A sheet of BiSbBr6 (R3) (2 layers) was studied in PBE0@PBE, where its ionization energy equals 7.60 eV.
Within HSE06@PBE, MgO₂Zn(112̄0) surface (R3̄m, #166) (t_film = 7.5 Å) is found to have an ionization energy of 6.05 eV.
In the lab, Sb2Se3 (orthorhombic, Pbnm setting, Pnma) shows an ionisation energy of 5.13 eV ((100) face, XPS valence band edge and secondary electron cut-off). Within HSE03, a sheet of Sb2Se3 (Pnma) (1 layer) is found to have an ionization energy of 5.46 eV.
aluminum orthotantalate(100) surface (I4̄m2, #119) (t_film = 7.6 Å) was studied in HSE06@PBE, where its ionization energy equals 8.16 eV.